Within optPBE-vdW, Ta3Nb3As3Sb2P [C2, No. 5] is found to have an alloy formation enthalpy from the Imm2 parent compounds TaNbAsP and TaNbAsSb of 37.26 meV/atom.
Within LDA, the Mo-Cu compound MoCu2 [Fd-3m, No. 227] (on the lattice of MoNi2) is found to have a N(E) within ~0.2 eV of EF of 0.739 states/eV per atom.
the Au-Cu-Sn compound AuCu2Sn [I-4m2, No. 119] was studied in HISS+SOC (remark: doubtful), where its average electron speed at the Fermi level equals 11.19 10⁵ m/s.
Ba2AlTaO6 [Fm-3m] (at 10 GPa) was studied in LDA, where its calculated bandgap equals 3.68 eV.
MgCoGe [P4/nmm] (+1.5% biaxial strain in the (001) plane) was studied in PBEsol (remark: without LO-TO splitting), where its highest-frequency Γ mode without LO–TO splitting equals 289 cm-1.
the Ti-Cr compound Ti2Cr [Cmcm, No. 63] (-1.5% biaxial strain in the (001) plane) was studied in optB86b-vdW, where its calculated bandgap equals 0.00 eV.
Within r2SCAN+D3(BJ), ZrPt2S5Se [P3m1, No. 156] is found to have a ΔEf of -0.91 eV atom⁻¹.
SrZrP2O8 [C2/m] was studied in SevenNet-l3i5 (machine-learned potential), where its polycrystalline shear modulus in the Voigt-Reuss-Hill approximation equals 36.93 GPa, its Hill-averaged Young's modulus equals 92.41 GPa, its Poisson's ratio (Hill) equals 0.251, its longitudinal sound velocity vl (polycrystalline) equals 5.639 km/s, its S-wave velocity of the polycrystalline material equals 3.251 km/s and its Debye characteristic temperature from elastic data equals 439.6 K.
the cesium potassium copper fluoride Cs2KCuF6 [Fm-3m, No. 225] (-2.4% biaxial strain in the (111) plane, other dimensions held) was studied in HSE12 (remark: without LO-TO splitting), where its highest-frequency Γ mode without LO–TO splitting equals 527 cm-1.
Within r²SCAN, Au2CuSbSe4 [I-42m, No. 121] (at 0.5 GPa) is found to have a N(E) within ~0.2 eV of EF of 0.418 states/eV per atom.
the lithium chloride LiCl3 [R-3m, No. 166] was studied in DD-r2SCANH, where its calculated lowest direct band-gap energy E_dir equals 4.457 eV.
Within r²SCAN, the ruthenium germanide RuGe [Pm-3m, No. 221] is found to have a unit-cell parameter a of 3.012 angstrom, a ρ of 10.55 g cm⁻³, an average nearest-neighbor distance ⟨dNN⟩ of 2.608 angstrom and an avg. distance from Ge to its 8 NNs of 2.608 angstrom.
the barium strontium arsenide Ba2SrAs2 [P-3m1, No. 164] was studied in PET-MAD-S 1.6 (machine-learned potential), where its C44 equals 22.20 GPa, its Poisson's ratio (Hill) equals 0.304, its longitudinal sound velocity vl (polycrystalline) equals 3.449 km/s, its S-wave velocity of the polycrystalline material equals 1.829 km/s and its Debye characteristic temperature from elastic data equals 183.1 K.
Cd4SSe3 [Pm, No. 6] (+0.8% biaxial strain in the (001) plane) was studied in Stillinger-Weber (force field), where its wavenumber of the lowest-lying optical phonon at the Brillouin zone centre (negative if imaginary) equals 76.31 cm-1.
CaNi4S4O4 [C2/m, No. 12] was studied in PET-OMat-S (machine-learned potential) (remark: doubtful: it relaxed to a cell whose proportions differ from the given one's by over 8%), where its B0 equals 63 GPa.
Within MS0, the cesium tin bromide CsSnBr3 [R-3c, No. 167] is found to have a ΔEf of -1.35 eV atom⁻¹.
Cd4Al2PNO4 [Cm, No. 8] was studied in PBEsol, where its B0 equals 107 GPa.
Within HSE06, GaBP2 [R3m, No. 160] (+0.5% biaxial strain in the (10-10) plane) is found to have a calculated lowest direct band-gap energy E_dir of 2.050 eV.
Within PET-OMat-S (machine-learned potential), Li2GeTe3 [Imm2, No. 44] is found to have a wavenumber of the lowest-lying optical phonon at the Brillouin zone centre (negative if imaginary) of 32.57 cm-1.
In3Al2P4As [R3m, No. 160] (on the lattice of Ga3Al2P4As) was studied in r²SCAN, where its average nearest-neighbor distance ⟨dNN⟩ equals 2.350 angstrom and its mean distance d_avg of the 4 nearest atoms from the In site equals 2.424 angstrom.
WSSe [R3m] was studied in PBEsol on HSE06 bands + spin-orbit coupling, where its hole mobility in the ab plane at 300 K equals 471.3 cm² V⁻¹ s⁻¹, its c-axis hole mobility at 300 K equals 229.0 cm² V⁻¹ s⁻¹, its μh (strain-plane average, 300 K) equals 471.3 cm² V⁻¹ s⁻¹ and its hole mobility perpendicular to the strained plane at 300 K equals 229.0 cm² V⁻¹ s⁻¹.
the zinc nickel vanadium oxide ZnNi5V4O16 [C2/m, No. 12] was studied in LDA+U, where its net magnetization equals 0.38 μB/atom.
Within MACE-MPA-0 (machine-learned potential), Ga4AlNAs4 [R3m, No. 160] is found to have a C11 of 78.55 GPa, a C12 of 81.65 GPa, a C13 of 42.18 GPa, a C33 of 139.4 GPa and a C44 of 25.28 GPa.
Within r2SCAN+rVV10, MgNi2AuN [P4/mmm] is found to have a N(E) within ~0.4 eV of EF of 0.599 states/eV per atom.
the cadmium mercury zinc selenide Cd2HgZnSe4 [Pmm2, No. 25] was studied in r²SCAN, where its me* equals 0.07 m0.
the Nb-Ir compound Nb7Ir [I4/mmm, No. 139] (on the lattice of V7Ir) was studied in PET-OMat-S (machine-learned potential), where its wavenumber of the lowest-lying optical phonon at the Brillouin zone centre (negative if imaginary) equals 180.2 cm-1.
the lead cadmium tin selenide PbCdSn2Se4 [P2/m, No. 10] was studied in MACE-MPA-0 (machine-learned potential), where its polycrystalline shear modulus in the Voigt-Reuss-Hill approximation equals 18.77 GPa, its Hill-averaged Young's modulus equals 49.83 GPa, its Poisson's ratio (Hill) equals 0.327, its longitudinal sound velocity vl (polycrystalline) equals 3.319 km/s, its S-wave velocity of the polycrystalline material equals 1.682 km/s and its Debye characteristic temperature from elastic data equals 186.4 K.
the strontium arsenide SrAs3 [C2/m, No. 12] was studied in r²SCAN, where its ρ equals 5.087 g cm⁻³, its average nearest-neighbor distance ⟨dNN⟩ equals 2.619 angstrom, its unit-cell parameter a equals 9.655 angstrom, its unit-cell parameter b equals 7.721 angstrom, its unit-cell edge length c equals 5.936 angstrom and its β (conventional cell) equals 112.8 deg. As measured, it has a = 9.605, b = 7.665, c = 5.873 Å (X-ray diffraction, on the paper's own axes).
Sn9Si [R3m] (+1% biaxial strain in the (0001) plane) was studied in PBEsol, where its calculated bandgap equals 0.00 eV.
Within vdW-DF3-opt2, the yttrium scandium indium nitride YSc4InN6 [Pmmm, No. 47] is found to have an average volume per atom of 12.1 Å³ per atom.
Within WC, the Sc-Zr-Ru-Co compound ScZrRuCo [P4mm, No. 99] (-1.2% biaxial strain in the (100) plane) is found to have a N(E) within ~0.2 eV of EF of 0.432 states/eV per atom.
Within PBEsol, Sr2Au3Ga [Pmm2] (remark: without LO-TO splitting) is found to have a highest-frequency Γ mode without LO–TO splitting of 191 cm-1.